Calculated properties

C15 Fe2Gd was studied in DFT-PBE, where its cell volume per atom equals 16.1 Å^3/atom.

When RbSb (P212121) is measured, the volume is 42.17 Å³/atom (diffraction). RbSb (rubidium antimonide) (P2_12_12_1, #19) was studied in optB86b-vdW, where its cell volume per atom equals 41.9 Å^3/atom.